Computed values

trigonal Ga4N3P (space group P3m1, trigonal) / GGA-PBEsol / volume: 13.3 Å³/atom
orthorhombic PdSnSb2 (space group Cmmm, orthorhombic) / HISS / volume: 24.3 Å³/atom
Heusler MnFe2Si, under biaxial strain of -1.6% in the (110) plane / GGA-PBEsol / magnetic moment: 0.75 μB/atom [expt.: unstrained MnFe2Si (Fm-3m): saturation moment per atom = 0.65 μB (magnetization)]
triclinic Zn2Ge2P2SbAs (space group P1, triclinic), under biaxial strain of +0.8% in the (001) plane / r2SCAN+D3(BJ)-ATM / volume: 22.4 Å³/atom
orthorhombic Sr2Bi2O7 (space group Imma, orthorhombic) / GGA-PBEsol (remark: without LO-TO splitting) / highest zone-center phonon: 657 cm-1
orthorhombic Ti2HfCN2 (space group Imm2, orthorhombic) / HSE / calculated band gap: 0.00 eV
rhombohedral ordered Cd0.5Zn0.5S (space group R3m, rhombohedral), -2.4% [0001] uniaxial strain, lateral dimensions fixed / r2SCAN0 / calculated band gap: 3.52 eV
gamma-TiAl / DFT-LDA / density of states within about 0.2 eV of the Fermi level: 0.904 states/eV per atom / mean Fermi velocity: 3.711 10⁵ m/s
rhombohedral Na2PbHgCl6 (space group R3, rhombohedral), +1.5% [1-100] uniaxial strain, lateral dimensions fixed / r²SCAN / static dielectric constant: 13.0
vulcanite CuTe (space group Pmmn), +4.5% biaxial strain in the (001) plane / optPBE-vdW / volume: 25.0 Å³/atom [expt.: unstrained CuTe (Pmmn): volume = 21.37 Å³/atom (diffraction)]
tetragonal CaPd5Si (space group P4/mmm, tetragonal) / MN12-L / calculated band gap: 0.00 eV
monoclinic Ga2AlB3N2As4 (space group Cm, monoclinic) / PET-MAD-S 1.6 (machine-learned potential) / volume: 14.5 Å³/atom